Simulation summary

At the HSE level, Al3CuGe2Mg3 (space group P-62m) shows a calculated band-gap energy of 0.00 eV.

At the B3LYP level, MnGa2Se4 (space group I-4) (-3.6% biaxial strain in the (001) plane, other dimensions held) (remark: doubtful: the step to a band edge, which was taken from another method's bands, may not hold here) shows a calculated band-gap energy of 2.58 eV. Measurements on MnGa2Se4 (I-4) find an optical gap of 2.5 eV (at 298 K, from a Tauc plot of absorption, on a single crystal).

At the r2SCAN-L level, Ge3Si7 (space group R3m) (+1.5% biaxial strain in the (0001) plane) shows a calculated band-gap energy of 0.69 eV. In experiments on Si0.70Ge0.30 (alloy, amorphous), the optical gap is 1.5 eV (film, hydrogenated amorphous alloy).

At the rMS-RPBEl level, L21 Cu2InZr shows a calculated band-gap energy of 0.00 eV.

At the HSE level, Ba2GaNbO6 (space group Fm-3m) (-3% biaxial strain in the (111) plane) shows a calculated band-gap energy of 4.80 eV.

At the GGA-PBEsol level, Au9NbV2 (space group P-3m1) shows a calculated band-gap energy of 0.00 eV.

According to r2SCANh, Al2As2In3P3 (space group Imm2) (-1% biaxial strain in the (001) plane) has a calculated band-gap energy of 1.77 eV.

According to optPBE-vdW, TiHf3S5Se3 (space group P3m1) (remark: doubtful: the gap is so narrow that the bands may be crossed or inverted) has a calculated band-gap energy of 0.10 eV.

At the HSE level, CuLiSc2Se4 (space group I-42m) (+5.4% shear strain between [100] and [001]) shows a calculated band-gap energy of 2.61 eV.

According to PBEsol0, CdCl4Cu2 (space group P-42m) has a calculated band-gap energy of 3.10 eV.

According to PBE0, pyrite-type silicon dioxide (space group Pa-3) (at 1.5 GPa) has a calculated band-gap energy of 7.47 eV. In the lab, SiO2 (phase not stated) at ambient pressure shows a band gap of 9.0 eV (300 K).

According to GGA-PBEsol, MoSiTi2 (space group Ama2) has a calculated band-gap energy of 0.00 eV.

According to GGA-PBEsol, C5Ge3Si2Sn2 (space group P1) has a calculated band-gap energy of 0.00 eV.

At the LDA+U level, Ca2F2FeO2 (space group I4/mmm) shows a calculated band-gap energy of 0.20 eV.

At the HSE level, Co (space group R-3m) shows a calculated band-gap energy of 0.00 eV. Experiment gives Co (P63/mmc) a band gap of 0 eV (a metal, no gap).

At the HSE level, Ag3Pt2Sr (space group P6/mmm) shows a calculated band-gap energy of 0.00 eV.

At the LDA level, Mg4N6NbTa (space group Cm) shows a calculated band-gap energy of 2.75 eV.

At the GW (G₀W₀@r2SCAN) level, zinc zirconate (space group Pnma) shows a calculated band-gap energy of 4.71 eV.

According to B1WC, Na2MgZnSbAs (space group Pmm2) has a calculated band-gap energy of 0.92 eV.

At the MS2 level, K2SiCl6 (space group Fm-3m) (on the lattice of Rb2SiCl6) shows a calculated band-gap energy of 3.84 eV.

At the HSE12s level, AgAl5 (space group C2/m) shows a calculated band-gap energy of 0.00 eV.

According to HSE, Pt2Mo-type VNi2 (space group Immm) (+1% uniaxial strain along [001]) has a calculated band-gap energy of 0.00 eV.

At the HSEsol level, AgRhSe2 (space group R-3m) shows a calculated band-gap energy of 0.35 eV.

At the LDA level, baddeleyite-type titania (space group P21/c) (+4.5% shear strain between [100] and [010]) shows a calculated band-gap energy of 2.13 eV. Experimentally, unstrained TiO2 (phase not stated) has a band gap of 3.2 eV.

At the HISS level, ordered Sn0.25Ge0.75O2 (space group R-3) shows a calculated band-gap energy of 4.62 eV.

At the HSE level, ZB gallium(III) arsenide (+1.5% shear strain between [110] and [001]) shows a calculated band-gap energy of 1.33 eV. When unstrained GaAs (sphalerite, F-43m) is measured, the band gap is 1.43 eV (at Γ).

At the HSE level, Sc2Hf2O7 (space group C2/m) shows a calculated band-gap energy of 6.15 eV.

At the GGA-PBEsol level, Ca3Ag (space group Pm-3m) shows a calculated band-gap energy of 0.00 eV.

At the HISS+SOC level, LaPRh (space group I41md) (-2.4% uniaxial strain along [110], other dimensions held) shows a calculated band-gap energy of 0.00 eV. In the lab, unstrained LaPRh (I41md) shows a band gap of 0 eV (a metal, no gap).

At the r2SCAN+rVV10 level, HfZnAl2 (space group Cmmm) shows a calculated band-gap energy of 0.00 eV.

According to r²SCAN, Al5AsN2P2 (space group Imm2) (on the lattice of Ga5N2P2As) has a calculated band-gap energy of 1.42 eV.

According to r²SCAN, Br2ILa (space group R-3m) has a calculated band-gap energy of 2.49 eV.